Simulation summary

We ran PBEsol on elpasolite K2NaInF6 and found that its B_0 is 43 GPa.

When VAl3 (space group I4/mmm) (on the lattice of TaAl3) is calculated with LDA, the calculated electronic band gap is 0.00 eV.

When dirubidium telluride (space group Fm-3m, no. 225) (cell parameters taken from K2Te) is calculated with PBEsol, the lowest zone-centre optic mode frequency (negative when imaginary) is 86.20 cm-1, the mean high-frequency relative permittivity is 3.625, the n_avg (long-wavelength limit, mean over directions) is 1.904 and the extraordinary minus ordinary refractive index is 0.000.

When c-boron monophosphide ((001)-plane biaxial strain: +3%, cell clamped out of plane) is calculated with PBEsol, the energy difference ΔE with respect to the unstrained lattice is 25.91 meV/atom and the mean in-plane normal stress in the tension-positive convention is 11.34 GPa.

We ran mBJ on zincblende boron nitride and found that its CBM effective mass is 0.40 m₀.

We ran LDA on zincblende gallium monoarsenide (+1.2% axial strain in the [110] direction) and found that its calculated E_g^dir is 0.337 eV. Experiment gives unstrained GaAs (cubic, F-43m) a band gap of 1.42 eV (direct).

We ran LDA on NiSi3P4 (space group I-42m, no. 121) (+2% (001) biaxial strain) and found that its energy difference ΔE with respect to the unstrained lattice is 7.176 meV/atom and its mean in-plane normal stress in the tension-positive convention is 3.447 GPa.

When potassium auride oxide (space group Pm-3m, no. 221) is calculated with PET-OMat-S (machine-learned potential), the volume per atom is 30.1 Å^3/atom. In experiments on K3AuO (Pm-3m), the volume is 28.78 Å³/atom (diffraction).

When zirconium hafnium carbide (ZrHfC) (space group R3m, no. 160) is calculated with r2SCAN, the volume per atom is 16.8 Å^3/atom.

We ran PBEsol on hexagonal tungsten monocarbide (space group P-6m2, no. 187) and found that its ρλ along the c-axis is 27.75 10⁻¹⁶ Ω m².

We ran r2SCAN on Cs2TiCl6 (space group Fm-3m) (+1.6% biaxial strain in the (001) plane, other dimensions held) and found that its average nearest-neighbor distance ⟨d_NN⟩ is 2.652 angstrom, its distance from chlorine to the closest atom in its first coordination shell is 2.354 angstrom and its distance from Cl to its farthest first-shell neighbor is 2.360 angstrom.

We ran PBEsol on Ba2NCl (space group R-3m, no. 166) and found that its volume per atom is 27.0 Å^3/atom.

When Li2CN2 (space group I4/mmm) (at 3 GPa) is calculated with rSCAN, the volume per atom is 11.1 Å^3/atom. When Li2CN2 (I4/mmm) at ambient pressure is measured, the volume is 11.78 Å³/atom (diffraction).

When TiTaCu2 (space group Fm-3m) is calculated with r2SCAN, the density of states within about 0.2 eV of the Fermi energy is 1.120 states/eV per atom, the mean Fermi velocity ⟨v_F⟩ is 2.128 10⁵ m/s, the ħω_p (directional average) is 3.641 eV and the product of resistivity and electron mean free path, averaged over directions is 10.64 10⁻¹⁶ Ω m².

When body-centered cubic elemental lithium ((001)-plane biaxial strain: -4.5%, cell clamped out of plane) is calculated with optB88-vdW, the (ρλ)_ab is 8.767 10⁻¹⁶ Ω m², the ρλ along the c-axis is 8.825 10⁻¹⁶ Ω m², the energy difference ΔE with respect to the unstrained lattice is 8.542 meV/atom and the mean in-plane normal stress in the tension-positive convention is -1.498 GPa.

We ran PBEsol+D3(BJ) on ordered Mg0.5Cd0.5S (space group P3m1, no. 156) and found that its calculated electronic band gap is 2.13 eV.

When AlBP2 (space group P-4m2, no. 115) (-2% axial strain in the [100] direction) is calculated with PBE0, the calculated electronic band gap is 1.81 eV.

We ran PET-OMAD-S (machine-learned potential) on 3C-gallium monophosphide (-1.6% (001) biaxial strain) and found that its energy difference ΔE with respect to the unstrained lattice is 4.111 meV/atom and its mean in-plane normal stress in the tension-positive convention is -2.057 GPa.

We ran HSE06@PBE on 3C-SiC (space group F-43m) (at 2 GPa) and found that its calculated E_g^dir is 5.783 eV. Measurements on SiC (3C, F-43m) at ambient pressure find a smallest direct gap of 6.0 eV (298 K).

When zirconium tantalum carbide (ZrTaC2) (space group P4/mmm, no. 123) is calculated with PBEsol, the B_0 is 289 GPa.

We ran PBEsol on beryllium zinc sulfide (BeZn3S4) (space group P-43m, no. 215) and found that its density is 3.873 g/cm3, its average nearest-neighbor distance ⟨d_NN⟩ is 2.199 angstrom, its unit-cell parameter a is 5.229 angstrom, its Zn–neighbour distance averaged over the 4 closest atoms is 2.312 angstrom and its Be–neighbour distance averaged over the 4 closest atoms is 2.130 angstrom.

We ran r2SCAN on hcp elemental sodium and found that its resistivity ρ at 300 K is 2.9 μΩ·cm. As measured, Na (bcc, Im-3m) has a resistivity of 4.2 μΩ cm (273 K).

When B2AsSb (space group R3m) (-3% uniaxial strain along [0001]) is calculated with PBEsol, the longitudinal sound speed in the polycrystalline material is 6.757 km s⁻¹, the speed of sound (shear waves, polycrystal) is 4.199 km s⁻¹ and the Debye temperature from elastic wave velocities is 553.7 K.

We ran GFN1-xTB (tight binding) on germanium carbide (space group R-3m, no. 166) and found that its hole effective mass m_h* harmonically averaged over directions is 0.245 m₀.